Relaxed structures from a DFT study of Ag on Pb's site in PbSe (Fm-3m)

They can include metastable forms and reference structures, such as a clean host or a free molecule. Learned potentials proposed many of the starting structures, and made any amorphous part.

A periodic cell (PbSe), relaxed in r2SCAN+rVV10:
{"group": "Fm-3m", "cell": {"a": 6.141}, "sites": [["Pb", "4b", 0, 0, 0.5], ["Se", "4a", 0, 0, 0]]}

A periodic cell (1 Ag, 26 Pb and 27 Se atoms, charge -1), relaxed in r2SCAN+rVV10:
54
Lattice="9.2109 0 -9.2109 0 9.2109 -9.2109 9.2109 9.2109 0" pbc="T T T"
Pb 12.307 12.269 -18.376
Ag 9.374 9.38 -18.259
Se 9.182 9.201 -15.437
Se 12.236 12.281 -15.395
Se 15.3 15.336 -15.392
Pb 9.259 6.199 -15.33
Pb 6.236 9.216 -15.341
Pb 12.318 9.22 -15.317
Pb 9.259 12.271 -15.328
Pb 12.317 15.37 -15.317
Se 9.169 6.134 -12.315
Se 6.103 9.201 -12.317
Se 12.243 9.197 -12.331
Se 9.162 12.285 -12.327
Se 15.304 12.271 -12.326
Se 12.239 15.336 -12.329
Pb 9.254 3.073 -12.175
Pb 6.192 6.146 -12.232
Pb 12.32 6.158 -12.228
Pb 3.085 9.216 -12.187
Pb 9.227 9.229 -12.243
Pb 15.425 9.216 -12.21
Pb 6.189 12.285 -12.235
Pb 12.316 12.272 -12.226
Pb 9.256 15.406 -12.179
Se 6.105 6.136 -9.25
Se 12.242 6.112 -9.256
Se 6.094 12.283 -9.258
Se 12.239 12.275 -9.256
Se 9.18 3.013 -9.242
Pb 6.249 3.071 -9.17
Pb 3.093 6.201 -9.165
Pb 9.264 6.158 -9.156
Se 2.986 9.202 -9.238
Pb 6.177 9.229 -9.196
Se 9.196 9.226 -9.225
Se 15.408 9.21 -9.242
Pb 9.271 12.402 -9.151
Pb 6.247 15.404 -9.168
Se 9.187 15.457 -9.236
Pb 12.376 9.233 -9.148
Se 6.085 3.062 -6.183
Se 3.024 6.121 -6.184
Se 9.163 6.111 -6.177
Se 6.088 9.196 -6.175
Se 12.245 9.201 -6.173
Se 9.163 12.275 -6.18
Pb 3.104 3.065 -6.108
Pb 6.197 6.156 -6.104
Pb 9.277 9.234 -6.051
Pb 6.198 12.272 -6.108
Se 3.025 3.063 -3.123
Se 6.099 6.133 -3.109
Se 9.178 9.212 -3.013

A periodic cell (1 Ag, 26 Pb and 27 Se atoms, charge +1), relaxed in r2SCAN+rVV10:
54
Lattice="9.2109 0 -9.2109 0 9.2109 -9.2109 9.2109 9.2109 0" pbc="T T T"
Se 8.751 9.213 -16.236
Pb 12.287 9.213 -15.329
Se 12.247 12.269 -15.335
Pb 15.306 12.342 -15.309
Se 15.308 15.342 -15.311
Pb 9.202 3.099 -12.28
Pb 12.253 6.126 -12.261
Se 9.195 6.155 -12.3
Pb 15.321 9.208 -12.296
Se 9.196 12.268 -12.294
Pb 12.255 12.296 -12.257
Pb 9.198 15.331 -12.283
Se 12.27 15.368 -12.271
Pb 9.206 9.214 -12.185
Se 12.254 9.211 -12.249
Pb 6.135 12.319 -12.235
Se 15.338 12.261 -12.241
Pb 15.341 15.307 -12.243
Se 6.123 9.207 -12.146
Pb 9.237 6.049 -9.253
Se 9.303 9.209 -9.302
Pb 6.235 3.1 -9.173
Se 9.241 3.123 -9.237
Pb 12.279 3.096 -9.205
Se 6.15 6.116 -9.164
Se 12.295 6.155 -9.195
Se 3.137 9.209 -9.161
Pb 6.087 9.206 -9.222
Pb 12.182 9.209 -9.209
Se 6.152 12.306 -9.161
Se 12.301 12.266 -9.194
Pb 9.246 12.374 -9.244
Pb 6.228 15.309 -9.179
Se 9.236 15.296 -9.241
Pb 12.267 15.322 -9.21
Se 16.221 9.204 -8.759
Pb 9.172 3.112 -6.235
Pb 9.164 15.321 -6.246
Pb 3.026 3.113 -6.137
Se 6.099 3.077 -6.097
Pb 6.092 6.079 -6.101
Se 9.164 6.111 -6.149
Pb 12.23 6.104 -6.142
Se 3.03 6.158 -6.125
Pb 9.216 9.217 -6.091
Se 12.138 9.215 -6.122
Se 9.165 12.306 -6.149
Se 5.976 9.211 -5.979
Pb 15.175 9.209 -5.973
Se 3.061 3.054 -3.059
Se 9.159 9.211 -3.136
Se 6.127 6.155 -3.034
Pb 12.238 9.211 -3.038
Ag 0.5 0.041 -0.502

A periodic cell (1 Ag, 26 Pb and 27 Se atoms, charge -1), relaxed in r2SCAN+rVV10:
54
Lattice="9.2109 0 -9.2109 0 9.2109 -9.2109 9.2109 9.2109 0" pbc="T T T"
Se 9.269 9.189 -15.369
Pb 9.242 12.302 -15.354
Se 12.286 12.29 -15.393
Se 15.357 15.357 -15.389
Se 9.224 6.137 -12.317
Pb 6.169 6.158 -12.287
Pb 12.296 6.178 -12.279
Se 6.147 9.216 -12.334
Se 12.306 9.215 -12.332
Se 9.223 12.296 -12.324
Pb 12.298 12.277 -12.28
Se 15.364 12.288 -12.318
Se 12.296 15.35 -12.329
Pb 9.202 9.225 -12.247
Pb 9.239 15.42 -12.227
Se 9.235 3.052 -9.266
Se 6.138 6.127 -9.253
Se 12.287 6.14 -9.25
Se 15.35 9.183 -9.291
Se 6.153 12.279 -9.257
Se 12.289 12.295 -9.254
Pb 6.16 3.088 -9.229
Pb 12.243 3.056 -9.232
Pb 9.225 6.18 -9.216
Se 3.01 9.213 -9.238
Pb 6.058 9.231 -9.237
Se 9.218 9.207 -9.23
Pb 12.243 9.234 -9.202
Pb 9.229 12.398 -9.209
Se 9.21 15.416 -9.242
Pb 12.233 15.416 -9.231
Ag 8.755 0.402 -8.775
Pb 6.166 0.015 -6.164
Pb 3.097 3.083 -6.158
Se 6.15 3.072 -6.184
Se 3.09 6.141 -6.183
Se 9.227 6.122 -6.169
Pb 0.034 6.188 -6.187
Pb 6.183 6.165 -6.162
Pb 12.293 6.163 -6.163
Pb 3.06 9.225 -6.17
Se 6.162 9.213 -6.184
Se 12.315 9.215 -6.166
Pb 6.184 12.279 -6.165
Se 9.228 12.277 -6.183
Pb 9.243 9.229 -6.069
Se 3.084 3.076 -3.12
Pb 6.167 3.086 -3.082
Se 6.156 6.141 -3.116
Pb 6.175 9.221 -3.061
Pb 3.02 0.01 -3.018
Pb 0.03 3.053 -3.026
Se 9.223 9.22 -3.031
Pb 6.195 6.186 -0.021

A periodic cell (1 Ag, 26 Pb and 27 Se atoms, charge -1), relaxed in r2SCAN+rVV10:
54
Lattice="9.2109 0 -9.2109 0 9.2109 -9.2109 9.2109 9.2109 0" pbc="T T T"
Pb 12.28 12.259 -18.365
Pb 15.42 15.392 -18.379
Pb 6.203 9.227 -15.362
Se 9.135 9.228 -15.407
Se 12.213 12.291 -15.399
Se 15.278 15.35 -15.402
Pb 9.249 6.174 -15.319
Pb 12.299 9.232 -15.319
Pb 9.254 12.257 -15.338
Pb 12.306 15.374 -15.306
Se 9.133 6.127 -12.339
Se 6.059 9.212 -12.34
Se 12.217 9.214 -12.342
Se 9.135 12.288 -12.34
Se 15.274 12.286 -12.341
Se 12.214 15.353 -12.335
Pb 9.24 3.038 -12.18
Pb 6.176 6.156 -12.229
Pb 12.3 6.168 -12.222
Pb 3.041 9.23 -12.198
Pb 9.194 9.215 -12.242
Pb 15.412 9.23 -12.208
Pb 6.178 12.291 -12.224
Pb 12.3 12.285 -12.221
Pb 9.241 15.392 -12.201
Se 9.149 3.011 -9.254
Se 6.065 6.14 -9.266
Se 12.204 6.144 -9.262
Se 2.995 9.236 -9.266
Se 9.139 9.236 -9.265
Se 15.313 9.219 -9.254
Se 6.066 12.297 -9.264
Se 12.206 12.308 -9.261
Se 9.129 15.433 -9.274
Pb 6.226 3.04 -9.169
Pb 9.239 6.055 -9.167
Pb 3.084 6.18 -9.159
Pb 6.159 9.22 -9.208
Pb 12.332 9.226 -9.156
Pb 9.244 12.307 -9.16
Ag 0.328 8.95 -8.862
Se 6.068 3.081 -6.189
Se 3.001 6.141 -6.191
Se 9.135 6.131 -6.205
Se 6.057 9.213 -6.183
Se 12.219 9.213 -6.178
Se 9.136 12.299 -6.197
Pb 3.095 3.075 -6.096
Pb 6.185 6.171 -6.105
Pb 9.246 9.219 -6.074
Pb 6.182 12.278 -6.105
Se 3.001 3.078 -3.124
Se 6.061 6.143 -3.131
Se 9.149 9.213 -3.092

A periodic cell (1 Ag, 26 Pb and 27 Se atoms, charge -1), relaxed in r2SCAN+rVV10:
54
Lattice="9.2109 0 -9.2109 0 9.2109 -9.2109 9.2109 9.2109 0" pbc="T T T"
Se 9.213 9.211 -15.433
Se 12.283 12.285 -15.341
Se 15.346 15.344 -15.343
Se 9.204 6.127 -12.279
Pb 12.255 6.155 -12.266
Se 6.124 9.211 -12.288
Pb 9.177 9.207 -12.334
Se 12.285 9.21 -12.28
Pb 6.139 12.278 -12.277
Se 9.202 12.289 -12.277
Pb 12.257 12.266 -12.266
Se 15.346 12.285 -12.28
Pb 18.413 12.255 -12.252
Se 12.278 15.348 -12.274
Pb 15.346 15.354 -12.282
Pb 6.188 3.045 -9.213
Se 9.213 2.954 -9.208
Pb 12.249 3.055 -9.204
Se 6.138 6.132 -9.207
Pb 9.199 6.078 -9.227
Se 12.279 6.132 -9.2
Se 2.987 9.212 -9.18
Pb 6.125 9.21 -9.247
Se 9.197 9.205 -9.198
Pb 12.332 9.215 -9.179
Se 15.423 9.209 -9.214
Se 6.138 12.287 -9.209
Se 12.281 12.289 -9.2
Pb 9.217 12.357 -9.214
Pb 6.18 15.379 -9.216
Pb 12.238 15.377 -9.21
Se 9.209 15.458 -9.213
Pb 9.204 3.045 -6.192
Pb 12.26 6.146 -6.153
Pb 6.144 6.154 -6.16
Pb 15.396 9.211 -6.197
Pb 6.149 12.268 -6.156
Pb 9.198 15.383 -6.202
Se 6.134 3.077 -6.134
Se 3.072 6.136 -6.128
Se 9.209 6.13 -6.133
Pb 3.066 9.211 -6.148
Se 6.126 9.21 -6.127
Pb 9.241 9.212 -6.133
Se 12.286 9.21 -6.12
Se 9.208 12.291 -6.133
Pb 12.266 12.279 -6.144
Se 3.066 3.073 -3.061
Se 6.136 6.136 -3.069
Pb 6.147 9.21 -3.075
Pb 9.197 6.16 -3.048
Se 9.18 9.205 -2.975
Pb 12.226 9.211 -3.021
Ag 0.134 0.036 -0.127

A periodic cell (1 Ag, 63 Pb and 64 Se atoms, charge -1), relaxed in r2SCAN+rVV10:
128
Lattice="-12.2813 0 12.2813 0 12.2813 12.2813 -12.2813 12.2813 0" pbc="T T T"
Se -12.261 12.295 3.003
Pb -6.112 3.077 3.091
Se -3.048 3.085 3.096
Pb -9.19 6.157 3.092
Se -6.117 6.153 3.095
Se -9.186 9.223 3.096
Pb -12.252 9.264 3.064
Pb -15.286 12.296 3.064
Pb -12.255 12.297 6.107
Pb -9.191 3.077 6.17
Se -6.117 3.082 6.164
Pb -12.256 6.155 6.167
Se -9.187 6.153 6.165
Pb -6.113 6.154 6.168
Se -3.046 6.153 6.165
Pb -15.32 9.228 6.166
Se -12.257 9.224 6.158
Pb -9.189 9.231 6.167
Se -6.117 9.222 6.164
Pb -18.397 12.293 6.166
Se -15.329 12.293 6.159
Se -9.189 12.294 6.154
Pb -15.32 15.361 6.167
Se -12.257 15.364 6.156
Pb -9.189 15.358 6.168
Se -9.186 3.085 9.234
Pb -15.32 6.153 9.243
Se -12.258 6.151 9.235
Pb -9.189 6.154 9.245
Se -6.117 6.153 9.235
Pb -18.396 9.228 9.243
Se -15.329 9.224 9.234
Pb -12.255 9.23 9.243
Se -9.188 9.223 9.232
Pb -6.112 9.23 9.244
Se -3.048 9.223 9.233
Se -18.404 12.294 9.234
Pb -15.322 12.295 9.241
Se -12.261 12.295 9.216
Pb -9.187 12.295 9.244
Se -6.117 12.293 9.233
Pb -18.396 15.361 9.244
Se -15.329 15.364 9.234
Pb -12.255 15.366 9.246
Se -9.188 15.365 9.232
Pb -6.112 15.359 9.245
Pb -15.32 18.439 9.243
Se -12.258 18.438 9.235
Pb -9.19 18.437 9.246
Pb -12.253 3.054 9.278
Pb -21.499 12.296 9.277
Se -12.257 3.001 12.306
Pb -15.285 3.054 12.31
Pb -12.253 6.098 12.31
Se -9.189 6.148 12.306
Pb -18.396 6.155 12.307
Se -15.328 6.151 12.305
Se -18.406 9.224 12.306
Pb -15.32 9.23 12.308
Se -12.26 9.21 12.303
Pb -9.185 9.232 12.309
Se -6.116 9.223 12.305
Pb -21.499 9.264 12.31
Se -21.561 12.295 12.302
Pb -18.456 12.296 12.309
Se -15.347 12.294 12.302
Pb -12.251 12.302 12.312
Se -9.179 12.293 12.303
Pb -6.028 12.297 12.309
Se -2.957 12.295 12.307
Pb -21.493 15.339 12.311
Se -18.407 15.364 12.306
Pb -15.318 15.366 12.308
Se -12.261 15.378 12.302
Pb -9.187 15.364 12.31
Se -6.116 15.364 12.305
Pb -18.394 18.439 12.307
Se -15.328 18.437 12.305
Se -9.189 18.439 12.306
Pb -12.253 18.525 12.309
Pb -15.279 21.549 12.311
Se -12.257 21.595 12.306
Ag -24.455 12.385 12.39
Se -12.257 6.148 15.374
Pb -15.318 6.154 15.374
Pb -18.396 9.231 15.374
Se -15.33 9.223 15.375
Pb -12.254 9.232 15.377
Se -9.187 9.221 15.377
Pb -21.492 12.297 15.353
Se -18.409 12.294 15.374
Pb -15.319 12.295 15.376
Se -12.261 12.293 15.384
Pb -9.185 12.295 15.378
Se -6.118 12.293 15.374
Pb -24.533 15.339 15.351
Se -21.467 15.366 15.377
Pb -18.396 15.358 15.374
Se -15.331 15.365 15.376
Pb -12.253 15.365 15.376
Se -9.186 15.367 15.377
Pb -21.47 18.434 15.374
Se -18.398 18.434 15.376
Pb -15.317 18.438 15.373
Se -12.258 18.439 15.374
Pb -18.393 21.512 15.373
Se -15.33 21.503 15.377
Se -12.258 9.223 18.447
Pb -18.395 12.293 18.45
Se -15.33 12.294 18.446
Se -9.189 12.294 18.446
Se -18.398 15.364 18.446
Se -12.258 15.364 18.447
Se -21.468 18.434 18.446
Pb -18.394 18.434 18.45
Se -15.328 18.434 18.446
Se -18.398 21.504 18.446
Pb -15.319 9.23 18.451
Pb -12.254 12.296 18.535
Pb -15.318 15.359 18.451
Pb -24.537 18.439 18.451
Pb -21.471 21.512 18.451
Se -15.33 15.366 21.514
Se -18.398 18.434 21.517
Se -21.467 21.503 21.515
Pb -15.283 12.296 21.561
Se -12.256 12.295 21.606
Pb -24.533 21.549 21.565

A periodic cell (64 Pb and 64 Se atoms), relaxed in r2SCAN+rVV10:
128
Lattice="-12.2813 0 12.2813 0 12.2813 12.2813 -12.2813 12.2813 0" pbc="T T T"
Pb 0 0 0
Pb -3.07 3.07 0
Pb -6.141 6.141 0
Pb -9.211 9.211 0
Pb -3.07 0 3.07
Pb -6.141 3.07 3.07
Se -3.07 3.07 3.07
Pb 0 3.07 3.07
Pb -9.211 6.141 3.07
Se -6.141 6.141 3.07
Pb -3.07 6.141 3.07
Pb -12.281 9.211 3.07
Se -9.211 9.211 3.07
Pb -6.141 9.211 3.07
Se -12.281 12.281 3.07
Pb -9.211 12.281 3.07
Pb -6.141 0 6.141
Pb -9.211 3.07 6.141
Se -6.141 3.07 6.141
Pb -3.07 3.07 6.141
Pb -12.281 6.141 6.141
Se -9.211 6.141 6.141
Pb -6.141 6.141 6.141
Se -3.07 6.141 6.141
Pb 0 6.141 6.141
Pb -15.352 9.211 6.141
Se -12.281 9.211 6.141
Pb -9.211 9.211 6.141
Se -6.141 9.211 6.141
Pb -3.07 9.211 6.141
Se -15.352 12.281 6.141
Pb -12.281 12.281 6.141
Se -9.211 12.281 6.141
Pb -6.141 12.281 6.141
Se -12.281 15.352 6.141
Pb -9.211 15.352 6.141
Pb -9.211 0 9.211
Pb -12.281 3.07 9.211
Se -9.211 3.07 9.211
Pb -6.141 3.07 9.211
Pb -15.352 6.141 9.211
Se -12.281 6.141 9.211
Pb -9.211 6.141 9.211
Se -6.141 6.141 9.211
Pb -3.07 6.141 9.211
Pb -18.422 9.211 9.211
Se -15.352 9.211 9.211
Pb -12.281 9.211 9.211
Se -9.211 9.211 9.211
Pb -6.141 9.211 9.211
Se -3.07 9.211 9.211
Pb 0 9.211 9.211
Se -18.422 12.281 9.211
Pb -15.352 12.281 9.211
Se -12.281 12.281 9.211
Pb -9.211 12.281 9.211
Se -6.141 12.281 9.211
Pb -3.07 12.281 9.211
Se -15.352 15.352 9.211
Pb -12.281 15.352 9.211
Se -9.211 15.352 9.211
Pb -6.141 15.352 9.211
Se -12.281 18.422 9.211
Pb -9.211 18.422 9.211
Se -12.281 3.07 12.281
Pb -9.211 3.07 12.281
Se -15.352 6.141 12.281
Pb -12.281 6.141 12.281
Se -9.211 6.141 12.281
Pb -6.141 6.141 12.281
Se -18.422 9.211 12.281
Pb -15.352 9.211 12.281
Se -12.281 9.211 12.281
Pb -9.211 9.211 12.281
Se -6.141 9.211 12.281
Pb -3.07 9.211 12.281
Se -21.492 12.281 12.281
Pb -18.422 12.281 12.281
Se -15.352 12.281 12.281
Pb -12.281 12.281 12.281
Se -9.211 12.281 12.281
Pb -6.141 12.281 12.281
Se -3.07 12.281 12.281
Se -18.422 15.352 12.281
Pb -15.352 15.352 12.281
Se -12.281 15.352 12.281
Pb -9.211 15.352 12.281
Se -6.141 15.352 12.281
Se -15.352 18.422 12.281
Pb -12.281 18.422 12.281
Se -9.211 18.422 12.281
Se -12.281 21.492 12.281
Se -12.281 6.141 15.352
Pb -9.211 6.141 15.352
Se -15.352 9.211 15.352
Pb -12.281 9.211 15.352
Se -9.211 9.211 15.352
Pb -6.141 9.211 15.352
Se -18.422 12.281 15.352
Pb -15.352 12.281 15.352
Se -12.281 12.281 15.352
Pb -9.211 12.281 15.352
Se -6.141 12.281 15.352
Se -21.492 15.352 15.352
Pb -18.422 15.352 15.352
Se -15.352 15.352 15.352
Pb -12.281 15.352 15.352
Se -9.211 15.352 15.352
Se -18.422 18.422 15.352
Pb -15.352 18.422 15.352
Se -12.281 18.422 15.352
Se -15.352 21.492 15.352
Se -12.281 9.211 18.422
Pb -9.211 9.211 18.422
Se -15.352 12.281 18.422
Pb -12.281 12.281 18.422
Se -9.211 12.281 18.422
Se -18.422 15.352 18.422
Pb -15.352 15.352 18.422
Se -12.281 15.352 18.422
Se -21.492 18.422 18.422
Pb -18.422 18.422 18.422
Se -15.352 18.422 18.422
Se -18.422 21.492 18.422
Se -12.281 12.281 21.492
Se -15.352 15.352 21.492
Se -18.422 18.422 21.492
Se -21.492 21.492 21.492

A periodic cell (1 Ag, 63 Pb and 64 Se atoms, charge -1), relaxed in r2SCAN+rVV10:
128
Lattice="-12.2813 0 12.2813 0 12.2813 12.2813 -12.2813 12.2813 0" pbc="T T T"
Pb -3.056 3.058 0.019
Pb -6.151 6.155 0.019
Pb -9.253 9.265 0.018
Ag -0.11 0.135 0.122
Se -12.284 12.29 3.012
Pb -3.048 0.012 3.061
Pb -6.145 3.081 3.087
Se -3.075 3.078 3.09
Se -6.146 6.149 3.089
Pb -9.225 6.157 3.081
Pb -3.075 6.151 3.088
Se -9.214 9.217 3.089
Pb -6.15 9.232 3.084
Pb -12.286 9.263 3.06
Pb -9.251 12.294 3.056
Pb -12.287 15.34 3.073
Pb -12.297 12.295 6.101
Se -9.217 12.292 6.147
Pb -6.148 0.012 6.16
Pb -9.222 3.077 6.16
Se -6.145 3.079 6.158
Se -9.214 6.147 6.154
Se -3.076 6.149 6.16
Pb -12.287 6.154 6.159
Pb -6.146 6.152 6.159
Pb -0.006 6.157 6.163
Pb -15.355 9.226 6.156
Se -12.287 9.22 6.154
Pb -9.221 9.229 6.154
Se -6.143 9.218 6.155
Pb -3.07 9.231 6.163
Se -15.359 12.29 6.154
Pb -6.146 12.293 6.158
Pb -15.356 15.361 6.159
Se -12.287 15.361 6.157
Pb -9.219 15.36 6.157
Se -9.211 3.081 9.226
Se -12.285 6.142 9.226
Se -6.141 6.147 9.227
Pb -15.351 6.15 9.235
Pb -9.22 6.15 9.233
Pb -18.428 9.228 9.234
Se -15.361 9.215 9.224
Pb -12.288 9.228 9.229
Se -9.209 9.214 9.223
Pb -6.141 9.229 9.234
Se -3.075 9.215 9.227
Se -18.425 12.29 9.223
Pb -15.357 12.296 9.235
Se -12.277 12.289 9.207
Pb -9.218 12.297 9.23
Se -6.136 12.29 9.23
Pb -18.428 15.359 9.235
Se -15.36 15.365 9.227
Pb -12.288 15.363 9.235
Se -9.21 15.368 9.225
Pb -6.142 15.359 9.235
Pb -15.349 18.437 9.238
Se -12.285 18.434 9.224
Pb -9.222 18.436 9.235
Pb -9.258 0.013 9.27
Pb -12.284 3.05 9.262
Pb -0.004 9.266 9.267
Pb -3.044 12.293 9.265
Se -12.289 3.015 12.3
Pb -9.249 3.051 12.298
Se -15.36 6.14 12.301
Pb -12.289 6.103 12.303
Se -9.212 6.144 12.299
Pb -6.146 6.156 12.301
Se -18.428 9.217 12.3
Pb -15.363 9.229 12.303
Se -12.289 9.21 12.298
Pb -9.218 9.229 12.301
Se -6.144 9.22 12.3
Pb -3.046 9.263 12.3
Se -21.583 12.293 12.302
Pb -18.493 12.296 12.291
Se -15.367 12.289 12.308
Pb -12.292 12.295 12.301
Se -9.199 12.291 12.289
Pb -6.092 12.292 12.31
Se -3.003 12.29 12.296
Se -18.428 15.364 12.3
Pb -15.362 15.364 12.304
Se -12.287 15.363 12.302
Pb -9.221 15.364 12.303
Se -6.143 15.36 12.301
Se -15.362 18.434 12.301
Se -9.212 18.434 12.298
Pb -12.292 18.496 12.301
Se -12.29 21.572 12.301
Se -12.287 6.142 15.374
Pb -9.221 6.152 15.366
Se -15.362 9.216 15.375
Pb -12.29 9.231 15.373
Se -9.212 9.218 15.373
Pb -6.144 9.227 15.366
Se -18.433 12.291 15.372
Pb -15.36 12.297 15.371
Se -12.297 12.292 15.377
Pb -9.223 12.297 15.368
Se -6.143 12.29 15.371
Se -21.497 15.364 15.371
Pb -18.431 15.358 15.366
Se -15.36 15.366 15.374
Pb -12.29 15.365 15.373
Se -9.213 15.365 15.374
Se -18.425 18.429 15.37
Pb -15.352 18.439 15.365
Se -12.287 18.435 15.374
Se -15.358 21.502 15.371
Se -12.286 9.217 18.438
Pb -9.222 9.229 18.439
Se -15.359 12.29 18.445
Se -9.212 12.291 18.436
Se -18.424 15.361 18.437
Pb -15.351 15.357 18.445
Se -12.286 15.363 18.441
Se -21.495 18.431 18.438
Pb -18.428 18.435 18.441
Se -15.357 18.429 18.438
Se -18.426 21.499 18.438
Pb -12.279 12.293 18.501
Se -15.356 15.363 21.511
Se -18.424 18.43 21.508
Se -21.492 21.498 21.505
Se -12.29 12.293 21.594

A periodic cell (1 Ag, 26 Pb and 27 Se atoms, charge -1), relaxed in r2SCAN+rVV10:
54
Lattice="9.2109 0 -9.2109 0 9.2109 -9.2109 9.2109 9.2109 0" pbc="T T T"
Pb 12.267 12.266 -18.396
Se 9.198 9.219 -15.432
Se 12.262 12.294 -15.332
Se 15.324 15.353 -15.34
Pb 9.198 9.213 -12.364
Se 9.179 6.143 -12.274
Pb 6.137 6.155 -12.27
Se 6.099 9.219 -12.283
Se 12.25 9.219 -12.259
Pb 6.138 12.278 -12.264
Se 9.182 12.301 -12.276
Pb 12.258 12.27 -12.254
Se 15.321 12.296 -12.272
Pb 18.407 12.262 -12.255
Se 12.251 15.358 -12.263
Pb 12.258 6.164 -12.25
Pb 3.046 9.214 -12.247
Ag 9.476 18.305 -9.465
Pb 6.211 3.036 -9.197
Se 9.205 2.999 -9.208
Se 6.123 6.145 -9.197
Pb 9.218 6.066 -9.218
Pb 3.07 6.168 -9.188
Se 12.262 6.15 -9.191
Se 3.038 9.234 -9.163
Pb 6.181 9.217 -9.242
Se 9.227 9.232 -9.227
Pb 12.364 9.22 -9.198
Se 15.428 9.219 -9.202
Se 6.125 12.296 -9.196
Pb 9.226 12.323 -9.209
Se 12.271 12.305 -9.191
Pb 6.205 15.392 -9.199
Se 9.193 15.461 -9.206
Pb 6.196 0.007 -6.195
Pb 9.207 3.039 -6.202
Pb 3.065 9.224 -6.164
Pb 9.247 9.219 -6.181
Pb 9.206 15.389 -6.2
Pb 3.061 3.073 -6.129
Se 6.115 3.083 -6.129
Se 3.048 6.147 -6.122
Se 9.185 6.146 -6.132
Pb 6.146 6.163 -6.139
Pb 12.271 6.157 -6.135
Se 6.114 9.218 -6.12
Se 12.274 9.219 -6.105
Pb 6.152 12.27 -6.142
Se 9.185 12.298 -6.131
Se 3.042 3.08 -3.05
Se 6.11 6.146 -3.059
Pb 9.194 6.16 -3.057
Pb 6.172 9.22 -3.056
Se 9.163 9.223 -3.038

A periodic cell (1 Ag, 63 Pb and 64 Se atoms, charge -1), relaxed in r2SCAN+rVV10:
128
Lattice="-12.2813 0 12.2813 0 12.2813 12.2813 -12.2813 12.2813 0" pbc="T T T"
Pb -12.263 9.243 3.023
Pb -15.295 12.278 3.022
Se -12.265 12.28 2.964
Se -3.055 3.07 3.062
Se -6.125 6.14 3.06
Se -9.194 9.209 3.058
Pb -12.272 12.28 6.043
Pb -9.196 3.066 6.129
Se -6.122 3.07 6.129
Pb -12.259 6.137 6.126
Se -9.192 6.141 6.128
Pb -6.122 6.142 6.131
Se -3.052 6.14 6.132
Pb -15.326 9.214 6.127
Se -12.263 9.214 6.127
Pb -9.196 9.217 6.124
Se -6.122 9.212 6.129
Pb -18.399 12.279 6.126
Se -15.333 12.281 6.132
Se -9.198 12.281 6.115
Pb -15.325 15.345 6.128
Se -12.263 15.348 6.128
Se -9.19 3.071 9.197
Pb -15.323 6.134 9.208
Se -12.262 6.133 9.2
Pb -9.195 6.136 9.203
Se -6.121 6.141 9.2
Pb -18.402 9.212 9.203
Se -15.334 9.21 9.2
Pb -12.258 9.212 9.198
Se -9.189 9.208 9.196
Pb -6.116 9.216 9.204
Se -3.051 9.209 9.2
Pb -21.514 12.278 9.239
Se -18.403 12.281 9.201
Pb -15.321 12.279 9.202
Se -12.25 12.28 9.188
Pb -9.191 12.279 9.2
Se -6.109 12.281 9.205
Pb -18.401 15.347 9.205
Pb -12.258 15.341 9.197
Se -15.333 15.351 9.201
Se -9.189 15.354 9.196
Pb -15.324 18.422 9.207
Se -12.262 18.427 9.2
Pb -15.297 3.028 12.27
Se -12.264 2.992 12.271
Pb -18.399 6.136 12.268
Se -15.338 6.133 12.272
Pb -12.261 6.06 12.27
Se -9.194 6.134 12.269
Pb -21.505 9.248 12.265
Se -18.41 9.214 12.27
Pb -15.327 9.209 12.27
Se -12.265 9.207 12.27
Pb -9.191 9.211 12.266
Se -6.122 9.214 12.27
Se -21.579 12.28 12.269
Pb -18.473 12.28 12.258
Se -15.355 12.279 12.283
Pb -12.251 12.273 12.259
Se -9.182 12.282 12.258
Pb -6.034 12.277 12.28
Se -2.959 12.28 12.272
Pb -21.505 15.304 12.266
Se -18.408 15.349 12.27
Pb -15.328 15.344 12.27
Pb -9.188 15.341 12.267
Se -6.121 15.348 12.271
Se -12.263 15.355 12.272
Pb -18.401 18.418 12.268
Se -15.338 18.426 12.272
Se -9.194 18.429 12.269
Pb -12.263 18.48 12.267
Pb -15.296 21.524 12.27
Se -12.264 21.565 12.271
Pb -15.325 6.137 15.333
Se -12.266 6.134 15.344
Pb -9.199 6.134 15.332
Pb -18.406 9.218 15.334
Se -15.337 9.21 15.343
Pb -12.262 9.209 15.333
Se -9.194 9.21 15.341
Pb -6.12 9.214 15.335
Pb -21.509 12.279 15.297
Se -18.419 12.281 15.338
Pb -15.33 12.279 15.337
Pb -9.194 12.28 15.329
Se -6.125 12.281 15.34
Pb -24.543 15.309 15.304
Pb -18.407 15.341 15.334
Pb -12.261 15.345 15.336
Pb -6.12 15.345 15.334
Se -21.475 15.353 15.34
Se -15.337 15.352 15.343
Se -9.193 15.352 15.341
Se -18.406 18.422 15.341
Pb -15.325 18.422 15.333
Se -12.266 18.428 15.344
Pb -9.2 18.424 15.332
Se -15.337 21.491 15.343
Se -12.276 12.281 15.364
Pb -15.326 9.217 18.413
Se -12.263 9.213 18.415
Pb -18.4 12.279 18.408
Se -15.331 12.281 18.426
Se -9.194 12.281 18.411
Pb -21.478 15.342 18.405
Pb -15.325 15.341 18.415
Se -12.262 15.348 18.416
Se -18.403 15.35 18.411
Pb -24.54 18.417 18.406
Se -21.473 18.422 18.409
Pb -18.402 18.419 18.412
Se -15.333 18.422 18.413
Pb -21.475 21.493 18.41
Se -18.403 21.492 18.41
Pb -12.25 12.277 18.479
Pb -15.288 12.279 21.515
Pb -18.396 15.342 21.487
Pb -12.259 15.304 21.51
Se -15.332 15.353 21.482
Pb -21.475 18.422 21.484
Se -18.402 18.422 21.481
Pb -24.539 21.53 21.512
Se -21.471 21.491 21.478
Se -12.262 12.281 21.587
Ag -24.54 24.534 24.549

A periodic cell (PbSe), relaxed in HSE06:
{"group": "Fm-3m", "cell": {"a": 6.141}, "sites": [["Pb", "4b", 0, 0, 0.5], ["Se", "4a", 0, 0, 0]]}
